As measured, GeSe (Pnma) has a band gap of 1.08 eV (indirect) and a smallest direct gap of 1.15 eV (single crystal, room-temperature absorption). When α-germanium selenide is calculated with QSGW with the vertex, the fundamental gap from vertex-corrected quasiparticle self-consistent GW is 1.09 eV and the minimum vertical gap Eg,dir at the vertex-corrected QSGW level is 1.48 eV.